DFT results

PBEsol run on Sr4GeTe5 (I4/mmm) finished: computed VBM–CBM gap = 1.05 eV
optB88-vdW run on Ta3Nb2W (No. 65) finished: computed VBM–CBM gap = 0.00 eV
AM05 run on SrMoF6 (P312), +1.6% biaxial strain in the (11-20) plane finished: computed VBM–CBM gap = 0.00 eV
HSE06 run on AgTi (No. 187) finished: computed VBM–CBM gap = 0.00 eV
HSE06 run on Zn3AsI3 (No. 6) finished: computed VBM–CBM gap = 2.47 eV
r²SCAN+rVV10 run on FeB (Cmcm), +6.75% shear strain between [100] and [001] finished: computed VBM–CBM gap = 0.00 eV; vs observed: unstrained FeB (Pnma): band gap = 0 eV (a metal, no gap)
LDA run on CsKAg2ZrS4 (No. 3), (010) plane strained biaxially by -1.2% finished: computed VBM–CBM gap = 1.70 eV
BLYP run on YTlSnI6 (P312), on the lattice of YTlGeI6 finished: computed VBM–CBM gap = 2.76 eV
HSE06 run on FeAu3 (No. 139) finished: computed VBM–CBM gap = 0.00 eV
HSE06 run on CsKLi2O2 (No. 8), lattice parameters set to CsKIn2O2 values finished: computed VBM–CBM gap = 2.20 eV
LDA run on In2BiSb3Te2 (P1) finished: computed VBM–CBM gap = 0.00 eV
PBEsol run on SrAg2GeS4 (No. 23) finished: computed VBM–CBM gap = 0.29 eV; vs observed: SrAg2GeS4 (tetragonal Ag2BaGeS4 type, I-42m): band gap = 1.73 eV (powder, diffuse reflectance)